TeSe (P1), uniaxial strain ∥ [100]: +1%
functional: HSE06+D3
longest Se bond length in the first coordination shell: 2.593 Å

VAu4 (C2/m), -2.4% biaxial strain parallel to (001)
functional: r²SCAN
magnetic moment per atom: 0.00 μB per atom
experiment: unstrained VAu4 (I4/m): saturation moment per atom = 0.2 μB (0 K, approximate value, ordered alloy)

Ti2PBi (P63/mmc)
functional: MS2
average DOS within approximately ±0.2 eV of the Fermi level: 0.374 states/eV per atom

CdPbCl6 (R-3)
functional: DD-r²SCANH
calculated minimum vertical band gap: 2.781 eV

Hf2AuNiCu2In2 (P-4m2)
functional: r²SCAN+rVV10
mean atomic volume: 16.4 Å³/atom

Nb8Re (I4/mmm)
functional: r²SCAN
bulk modulus K: 192 GPa

Ag2ZrWO6 (R3)
functional: HSE06
calculated E_g: 3.69 eV

Hf3ScGe4Sb4 (P-1)
functional: PBEsol
mean atomic volume: 20.3 Å³/atom

TiRuO3 (R3c)
functional: LAK
calculated minimum vertical band gap: 0.753 eV

Ba2Bi2O5 (Ima2), -3% biaxial strain parallel to (001)
functional: PBEsol
strain energy per atom: 15.37 meV per atom
average in-plane stress (tensile positive): -4.337 GPa

PuSn3 (Pm-3m)
functional: LDA
remark: not the ground state
mean atomic volume: 23.5 Å³/atom
experiment: volume = 24.81 Å³/atom (diffraction)

C10H12Cl2CuN4O2 (P-1)
functional: PBEsol
largest local magnetic moment (spin contribution): 0.541 Bohr magnetons

Nb12WO33 (C2), +1% biaxial strain in the (100) plane
functional: RS-DDH
calculated minimum vertical band gap: 3.838 eV

PdPbF6 (R-3m)
functional: PBEsol
remark: doubtful
hole effective mass (harmonic mean over directions): 2.365 mₑ

Pb3SnS4 (Pmn21)
functional: r²SCAN
mean atomic volume: 26.6 Å³/atom

RhNiPt2Al4 (Imm2)
functional: HSE06
average DOS within approximately ±0.4 eV of the Fermi level: 0.315 states/eV per atom

Sn3PbO8 (Pm), +2% biaxial strain parallel to (001)
functional: CAM-B3LYP
strong-absorption onset (α = 10 μm⁻¹): 5.486 eV
optical reflectance for 589 nm light: 10.09 %
real refractive index (589 nm): 1.931
absorption index k at 589 nm: 0.000
real refractive index (193 nm): 2.269
absorption index k at 193 nm: 0.450

Hf5Pt3 (P-4m2)
functional: HSE06
average DOS within approximately ±0.2 eV of the Fermi level: 0.431 states/eV per atom

PtI2Br (C2/c), -1% biaxial strain in the (001) plane
functional: MACE-MPA-0 (machine-learned potential)
strain energy per atom: 0.249 meV per atom
average in-plane stress (tensile positive): -0.115 GPa

La6SbBi5 (C2/m), uniaxial strain ∥ [100]: +0.75%
functional: r²SCAN
calculated E_g: 0.00 eV

C8H16N2O8S2 (P-1), uniaxial strain ∥ [001]: -1.5%
functional: HISS
calculated E_g: 5.42 eV

Rh4NiFe5 (P3m1)
functional: r²SCAN+rVV10
magnetic moment per atom: 1.67 μB per atom

C4H9NSe3 (P212121)
functional: r²SCAN+D3(BJ)
hole effective mass (harmonic mean over directions): 1.274 mₑ

Sn5S2Se4Te4 (P3m1)
functional: r²SCAN+D3(BJ)
mean atomic volume: 27.9 Å³/atom